First-principles data

- heterogenite-3R (cobalt(III) oxyhydroxide): r2SCAN+U E_form -1.19 eV/atom
- strontium chromate(VI) (P21/m), NSP calculation: r2SCAN+rVV10 E_form -2.54 eV/atom [measured: SrCrO4 (monoclinic, P21/c): formation enthalpy = -1435 kJ/mol]
- NiPtSi (Pnma): r2SCAN meta-GGA E_form -0.62 eV/atom
- phenakite (beryllium orthosilicate): r2SCAN meta-GGA E_form -3.01 eV/atom [measured: formation enthalpy = -2117 kJ/mol (298 K)]
- GeIrPr (P4/nmm): r2SCAN meta-GGA E_form -0.86 eV/atom
- Ge2OS (P21): r2SCAN+D4 E_form -0.68 eV/atom
- triuranium disilicide (P4/mbm): r2SCAN meta-GGA E_form -0.27 eV/atom [measured: formation enthalpy = -170.7 kJ/mol (tetragonal U3Si2, tabulated experimental value)]
- V2Mo5S13 (R3): r2SCAN meta-GGA E_form -1.01 eV/atom
- Br6In2NaY (P21/c): r2SCAN meta-GGA E_form -1.53 eV/atom
- AlLuS3 (Pnma): r2SCAN meta-GGA E_form -1.78 eV/atom
- Tl3SbO3 (P21/c): r2SCAN+rVV10 E_form -0.99 eV/atom
- Ruddlesden–Popper KLaO4Ti: r2SCAN meta-GGA E_form -3.27 eV/atom
- tetragonal BaNi2As2 (I4/mmm): r2SCAN+rVV10 E_form -0.76 eV/atom
- α-germanium(II) selenide (Pnma): vdW-DF3-opt2 E_form -0.25 eV/atom [measured: formation enthalpy = -50.3 kJ/mol, or -0.261 eV/atom (298.15 K, fluorine combustion calorimetry)]
- Ba3Bi2La (Immm): DFT (PBE) E_form -0.74 eV/atom
- dicesium sulfide (R-3m): rev-vdW-DF2 E_form -1.08 eV/atom [measured: Cs2S (Pnma): formation enthalpy = -87 kcal/mol (298 K)]
- AlCa6O2Sb (P4/mmm): r2SCAN meta-GGA E_form -1.70 eV/atom
- AlF5Zn (C2/c): r2SCAN meta-GGA E_form -3.28 eV/atom
- O3SbY (R-3): HSE06+D3 E_form -2.46 eV/atom
- F3GaMg (Pm-3m): r2SCAN meta-GGA E_form -2.88 eV/atom
- H6Li7Pd4 (I4/mmm), NSP calculation: r2SCAN meta-GGA E_form -0.44 eV/atom
- CsSi3P3 (P2/m): r2SCAN+rVV10 E_form -0.37 eV/atom
- RuB (P63/mmc): DFT (PBE) E_form -0.16 eV/atom
- lithium strontium hexafluoroaluminate (P-31c): r2SCAN meta-GGA E_form -3.87 eV/atom